Computed values

formula & symmetry & theory & remark & result & lab value \\
\hline
GdAu6Si2 & P4/mmm & DFT-PBE & - & incompressibility 114 GPa & - \\
Ruddlesden-Popper Ba2PbO4 & - & DFT (r2SCAN) & - & ΔHf -2.22 eV atom⁻¹ & - \\
Zn4TlAs3 & P4/mmm & r²SCAN+rVV10 & - & G 19 GPa; modulus of elasticity 49 GPa & - \\
Lu4AgCu3O12 & Pm & DFT-PBEsol & - & theoretical direct band gap 1.12 eV & - \\
strontium indium tantalum oxide (SrIn2Ta2O7) & C2/m, monoclinic & r²SCAN+rVV10 & - & volume per atom 14.3 A^3/atom & - \\
manganese osmium germanide (Mn6OsGe) & Fm-3m, cubic & DFT (r2SCAN) & the magnetic order is undecided & maximum local magnetic moment 3.70 μ_B; volume magnetization μ0M 0.64 T; abs(P(EF)) 1 %; energy gain of the FM state over the most stable alternative spin configuration -195 meV per magnetic atom & - \\
magnesium manganese germanide (MgMnGe) & P4/nmm, tetragonal & r²SCAN+rVV10 & - & maximum local magnetic moment 3.55 μ_B; volume magnetization μ0M 0.00 T; abs(P(EF)) 0.0 %; energy gain of the FM state over the most stable alternative spin configuration -149 meV per magnetic atom & ordered moment = 2.9 μB (powder, for Mn, 2 K, neutron diffraction) \\
gadolinium actinium oxide (GdAcO3) & Pnma, orthorhombic & PBEsol, quasi-harmonic to first order & - & αL (directional mean, 300 K, PBEsol) 6.7 ppm/°C; DFT-PBEsol average linear TEC in the range 300–1000 K 7.5 ppm/°C; GGA-PBEsol mean Grüneisen coefficient at 300 K 1.18 & - \\
AgAsH4S4 & C2 & hybrid DFT (HSE06) & - & theoretical band-gap energy 2.46 eV & - \\
LiHfRhSn & F-43m & hybrid DFT (HSE06) & - & theoretical direct band gap 2.30 eV & - \\
TlAu(NO2)2 & P-1, triclinic & DFT (r2SCAN) & - & crystallographic density Dx 6.07 g cm⁻³; energy of cohesion 3.58 eV atom⁻¹ & - \\
Sr2CoSi2O7 & C2/c & r²SCAN+U & - & theoretical band-gap energy 3.58 eV & - \\
Li2PbGeS4 & I-42m, tetragonal & DFT (r2SCAN) & - & theoretical direct band gap 2.69 eV & - \\
SrH2 & Fm-3m & hybrid DFT (HSE06) & - & theoretical direct band gap 4.05 eV & - \\
sodium palladium chromium fluoride (NaPdCrF6) & R3, rhombohedral & r²SCAN+rVV10 & the magnetic order is undecided & magnetization M 0.11 Bohr magnetons per atom & - \\
RbCr(C2O4)2·2H2O & C2/m, monoclinic & r²SCAN+U & - & theoretical direct band gap 3.69 eV & - \\